First-principles data

Task: estimate the r2SCAN meta-GGA result for Ag2CdZrS4 [I-42m] (-1.5% biaxial strain in the (100) plane, other dimensions held).
Answer: calculated energy gap 1.64 eV

Task: estimate the HSE06 hybrid DFT result for SnCuPdHf [F-43m].
Answer: calculated energy gap 0.00 eV

Q: What does HSE06 hybrid DFT give for ScYCTe [P-3m1]?
A: The calculated energy gap is 0.00 eV.

Task: estimate the HSEsol result for PdY [Cmcm].
Answer: calculated energy gap 0.00 eV

Task: estimate the rSCAN result for ZnTa4GeC2 [P-6m2].
Answer: calculated energy gap 0.00 eV

Q: What does rVV10 give for H2Mg2O3 [P-3m1]?
A: The calculated energy gap is 3.62 eV.

Task: estimate the HSE06 hybrid DFT result for Cu5Ge [R32] (+1.6% biaxial strain in the (0001) plane).
Answer: calculated energy gap 0.00 eV

Task: estimate the DFT-LDA result for Pb4SiGe3 [R3m].
Answer: calculated energy gap 0.00 eV

In the lab, unstrained MoO3 (orthorhombic alpha-MoO3, Pnma) shows a band gap of 3.2 eV.
Task: estimate the HSE06 hybrid DFT result for molybdic anhydride [P6_3] ((10-10) biaxial strain, ε∥ = +2.4%, ε⊥ = 0).
Answer: calculated energy gap 3.54 eV

Experimentally, unstrained Ag (Fm-3m) has a band gap of 0 eV (a metal, no gap).
Task: estimate the HSEsol result for hcp Ag [P63/mmc] (+2% biaxial strain in the (11-20) plane, other dimensions held).
Answer: calculated energy gap 0.00 eV

Q: What does MS1 give for Cd2BeO3 [Imm2] (biaxially strained by -0.8% in the (001) plane)?
A: The calculated energy gap is 0.80 eV.

Experiment gives unstrained GeSe (orthorhombic, Pnma) a band gap of 1.16 eV.
Q: What does HSE06 hybrid DFT give for orthorhombic germanium(II) selenide (uniaxial [010] strain of +0.5%)?
A: The calculated energy gap is 1.46 eV.

Experiment gives In2O3 (Ia-3) a band gap of 2.8 eV (indirect).
Q: What does r2SCAN+D3(BJ) give for bixbyite diindium trioxide [Ia-3]?
A: The calculated energy gap is 1.66 eV.

Q: What does HSEsol give for SnAgCuBaGe [Imm2]?
A: The calculated energy gap is 0.00 eV.

Q: What does MS-PBEl give for Nb3SeO8 [C2/m]?
A: The calculated energy gap is 0.00 eV.

Q: What does HSE06 hybrid DFT give for lithium hexafluorotitanate [P-31m] (in the Li2HfF6 lattice)?
A: The calculated energy gap is 6.78 eV.

Task: estimate the AM05 result for BAl3P3Sb [Pmm2].
Answer: calculated energy gap 0.00 eV

Q: What does WC give for GaZnZr4 [I422]?
A: The calculated energy gap is 0.00 eV.

Q: What does DD-r2SCANH give for LaAuO2 [R-3m] (+1.5% biaxial strain in the (0001) plane)?
A: The calculated energy gap is 4.31 eV.

Experiment gives unstrained Bi2OS2 (tetragonal layered, CeOBiS2 type, P4/nmm) a band gap of 0.99 eV (powder, diffuse reflectance).
Q: What does HSE06+D3 give for Bi2OS2 [P4/nmm] (shear strain of +6.75% between the [001] and [100] directions)?
A: The calculated energy gap is 1.11 eV.

Q: What does HSEsol give for AgSr2LiP2 [P-6m2]?
A: The calculated energy gap is 1.25 eV.

Q: What does HSE06 hybrid DFT give for ZrAgGa [P-6m2] (on the lattice of ZrAgAl)?
A: The calculated energy gap is 0.00 eV.

Task: estimate the DFT-LDA result for Ta2HfN [P4/nmm].
Answer: calculated energy gap 0.00 eV

Task: estimate the r2SCAN meta-GGA result for Ti2LaCaO6 [R32].
Answer: calculated energy gap 0.00 eV

Q: What does HSE06 hybrid DFT give for SnIn4 [C2/m] (biaxially strained by -0.75% in the (001) plane)?
A: The calculated energy gap is 0.00 eV.

Task: estimate the HSE06 hybrid DFT result for Mo5W [Cmmm].
Answer: calculated energy gap 0.00 eV

Task: estimate the optPBE-vdW result for Zn2Pb2SSe3 [Pm] (in the Pb2Cd2SSe3 lattice) (remark: doubtful: this method may have relaxed the cell to another structure than the given one).
Answer: calculated energy gap 0.70 eV

Q: What does HSE06 hybrid DFT give for Sn2ScY [Amm2]?
A: The calculated energy gap is 0.00 eV.

Task: estimate the HSE06 hybrid DFT result for wurtz-stannite CdCu2SiSe4 (uniaxial [100] strain of +1%).
Answer: calculated energy gap 1.57 eV

Q: What does HSEsol give for AuMg2Eu [Cmcm]?
A: The calculated energy gap is 0.00 eV.

Q: What does GW (G0W0@HSE06) give for Ba3BPO3 [P6_3/mmc]?
A: The calculated energy gap is 3.08 eV.

Q: What does HISS give for NbSe [P63/mmc] (on the lattice of NbS)?
A: The calculated energy gap is 0.00 eV.